First-principles data

NaI (sodium iodide) (No. 225), P = 1.5 GPa | PET-OMAD-S (machine-learned potential) (remark: without LO-TO splitting) | maximum zone-center phonon frequency (no LO-TO splitting) 138 cm^-1 [lab value: NaI (Fm-3m): highest zone-centre phonon = 115 cm⁻¹ (film, far-infrared transmission)]